Computed values

- C5 Cu1 Fe1 N6 O1 (I4mm), (110) in-plane biaxial strain of +1.6%: r²SCAN volume per atom 20.1 Å^3/atom
- ZnBr2 (P-3m1): r²SCAN+rVV10 volume per atom 25.0 Å^3/atom; vs experiment: ZnBr2 (I41/acd): volume = 29.42 Å³/atom (diffraction)
- Ca1 Fe1 Li1 O3 (C2): r²SCAN0 net spin moment 0.00 μ_B/atom
- Cs1 F6 Ge1 Li1 (P312): r²SCAN (remark: doubtful) reciprocal of the direction-averaged inverse hole effective mass 3.222 m0
- C1 F2 O3 S2 (P3_121): r²SCAN+D3(BJ) (remark: doubtful) CBM effective mass 3.75 m0
- Kr (Im-3m): HSE06+D3 volume per atom 56.4 Å^3/atom
- C16H4Cl4N4 (P-1): DD-PBE0 theoretical minimum direct energy gap 3.047 eV
- Sn4Ta4TeSe3 (I4mm): HSE06+D3(BJ) volume per atom 21.4 Å^3/atom